When Mg7CuO8 (space group P4/mmm) is calculated with PBEsol, the E_form is -2.48 eV per atom.

We ran r²SCAN on Zr2Si (dizirconium silicide) (space group Pnma) and found that its first-shell Zr bond distance (max.) is 3.272 Å.

When Cr6SnSi (space group P3) is calculated with LDA, the density of states within about 0.4 eV of the Fermi energy is 0.825 states/eV per atom.

When KCN (space group R3m) (at 10 GPa) is calculated with LDA, the CBM effective mass is 0.67 m₀.

We ran HSE06+D3(BJ) on CrIrTe (space group Cmcm) and found that its average volume per atom is 18.3 Å3/atom.

We ran r²SCAN on CrB-type scandium monosilicide (at p = 4 GPa) and found that its first-shell Sc bond distance (max.) is 2.924 Å and its relative volume change is -3.439 %.

We ran MN12-L on SrTa2O6 (space group P4/mmm) (remark: doubtful) and found that its harmonic average of the effective mass of holes over crystal directions is 1.445 m₀.

We ran HSE06 on Cu2GeS3 (copper germanium sulfide) (space group Imm2) (+4.5% equibiaxial strain in (100), other strain components zero) (remark: doubtful) and found that its calculated VBM–CBM gap is 0.56 eV. In the lab, unstrained Cu2GeS3 (Cc) shows a band gap of 1.59 eV (exciton photoluminescence).

When SnGeSeTe (space group R-3m) (R-3m order with 25% unlike pairs) is calculated with r²SCAN, the a-axis lattice constant is 4.237 Å, the unit-cell edge length c is 41.55 Å, the calculated density is 6.136 g/cm³ and the mean distance to the closest neighbouring atom is 2.952 Å.

We ran rev-vdW-DF2 on ordered Zn0.5Hg0.5Te (space group P21/m) and found that its bulk modulus B is 21 GPa.

When AuSbSe (space group C2/m) is calculated with r²SCAN, the calculated density is 8.500 g/cm³, the mean distance to the closest neighbouring atom is 2.614 Å, the a-axis lattice constant is 11.79 Å, the b lattice parameter is 4.020 Å, the unit-cell edge length c is 6.761 Å and the angle β between the conventional lattice vectors a and c is 104.1 deg.

When CoGaGe (space group P4/nmm) (biaxially strained by +2.4% in the (001) plane) is calculated with BLYP, the magnetic moment per atom is 0.19 μ_B/atom.